Compound & Space group & System & Method & Remark & Result & measured \\
\hline
ordered Cd$_{0.5}$Zn$_{0.5}$SiO$_{3}$ & C2/c & - & GGA-PBE & doubtful & m$_{h}$* (harmonic average over directions) 2.511 m₀ & - \\
BaAl$_{2}$SnO$_{6}$ & R32 & - & GGA-PBEsol & doubtful: the gap is so narrow that the bands may be inverted & m$_{h}$* (harmonic average over directions) 1.154 m₀ & - \\
2H delafossite silver aluminium oxide & - & under biaxial strain of +1% in the (0001) plane & GGA-PBEsol & doubtful & m$_{h}$* (harmonic average over directions) 2.259 m₀ & - \\
ZnSnO$_{2}$ & P4mm & - & PBE+D3(BJ) & doubtful & m$_{h}$* (harmonic average over directions) 1.098 m₀ & - \\
ordered BiIn$_{0.5}$Ga$_{0.5}$O$_{3}$ & P$\bar{6}$m2 & under an applied pressure of 4.5 GPa & GGA-PBEsol & - & m$_{h}$* (harmonic average over directions) 1.287 m₀ & - \\
ordered Al$_{2}$S$_{1.5}$Se$_{1.5}$ & P2/m & - & TASK & doubtful & m$_{h}$* (harmonic average over directions) 0.523 m₀ & - \\
ordered PbZr$_{0.5}$Ti$_{0.5}$O$_{3}$ & P4/mmm & - & GGA-PBEsol & - & m$_{h}$* (harmonic average over directions) 0.430 m₀; isotropic shear modulus μ (Hill approximation) 89.49 GPa; isotropic Young's modulus in the Voigt–Reuss–Hill (VRH) scheme 230.1 GPa; c$_{11}$ 298.1 GPa; c$_{12}$ 136.7 GPa & PbZr0.5Ti0.5O3 (alloy): shear modulus = 30 GPa (ceramic, sample possibly porous) \\
ordered Si$_{0.5}$Sn$_{0.25}$Ge$_{0.25}$O$_{2}$ & Cmm2 & - & GGA-PBEsol & - & m$_{h}$* (harmonic average over directions) 1.366 m₀; isotropic shear modulus μ (Hill approximation) 146.4 GPa; isotropic Young's modulus in the Voigt–Reuss–Hill (VRH) scheme 366.5 GPa; Hill-averaged Poisson ratio 0.252; v$_{L}$ (polycrystal) 8.869 km s⁻¹ & - \\
GaSe (gallium monoselenide) & - & free-standing 2D crystal, uniaxially strained by +1.5% along a shortest lattice vector & GLLB-SC & doubtful & m$_{h}$* (harmonic average over directions) 2.667 m₀ & - \\
AlInO$_{3}$ & R$\bar{3}$c & - & GGA-PBEsol & - & m$_{h}$* (harmonic average over directions) 1.997 m₀ & - \\
PbZn$_{2}$I$_{6}$ & R3m & - & LDA & - & m$_{h}$* (harmonic average over directions) 0.784 m₀ & - \\
In2AlN3 & P-3m1 & +1.2% uniaxial strain along [11-20] & GGA-PBEsol & - & m$_{h}$* (harmonic average over directions) 0.628 m₀; strain energy per atom 1.281 meV per atom; axial stress under uniaxial loading (tensile positive) 3.170 GPa & - \\
2H-tungsten(IV) sulfide & P6$_{3}$/mmc & - & rev-vdW-DF2 & - & m$_{h}$* (harmonic average over directions) 0.665 m₀; isotropic shear modulus μ (Hill approximation) 45.19 GPa; isotropic Young's modulus in the Voigt–Reuss–Hill (VRH) scheme 109.8 GPa; c$_{11}$ 253.1 GPa; c$_{12}$ 57.07 GPa & WS2 (P63/mmc): Young's modulus = 302.4 GPa (monolayer); WS2 (single layer, P63/mmc): hole mass = 0.4 m_e (monolayer, film, 110 K, ARPES) \\
rutile MgF2 & P42/mnm & - & GGA-PBE & - & m$_{h}$* (harmonic average over directions) 3.101 m₀ & - \\
Ca$_{2}$GaSbO$_{6}$ & P4/mmm & - & GGA-PBE & doubtful & m$_{h}$* (harmonic average over directions) 1.208 m₀ & - \\
ordered Ge$_{1.5}$Si$_{1.5}$N$_{4}$ & R3 & - & GGA-PBEsol & doubtful & m$_{h}$* (harmonic average over directions) 1.478 m₀ & - \\
MgZnO2 & P3m1 & - & rSCAN & - & m$_{h}$* (harmonic average over directions) 0.961 m₀ & - \\
ordered In$_{0.5}$Ga$_{0.5}$N & R$\bar{3}$m & - & GGA-PBE & doubtful & m$_{h}$* (harmonic average over directions) 0.620 m₀ & - \\
ordered AlP$_{0.6}$As$_{0.4}$ & R3m & - & GGA-PBEsol & - & m$_{h}$* (harmonic average over directions) 0.342 m₀ & - \\
KBiHf$_{2}$O$_{6}$ & Pmm2 & uniaxially strained by +1.5% along [010] & GGA-PBE & doubtful & m$_{h}$* (harmonic average over directions) 1.778 m₀ & - \\
CaCdF4 & P4/mmm & +1.6% biaxial strain in the (100) plane & LDA & - & m$_{h}$* (harmonic average over directions) 1.926 m₀; strain energy per atom 3.256 meV per atom; mean in-plane stress (negative in compression) 2.450 GPa & - \\
ilmenite magnesium metastannate & - & under an applied pressure of 2.5 GPa & GGA-PBE & - & m$_{h}$* (harmonic average over directions) 2.026 m₀ & - \\
MoS$_{2}$ (moly disulfide) & - & free-standing 2D crystal & GGA-PBE & doubtful & m$_{h}$* (harmonic average over directions) 3.111 m₀ & - \\
CdMnCl$_{4}$ & - & free-standing 2D crystal, uniaxial ΔL/L$_{0}$ = -2% along the in-plane direction orthogonal to a shortest lattice vector & GGA-PBEsol & doubtful & m$_{h}$* (harmonic average over directions) 1.665 m₀ & - \\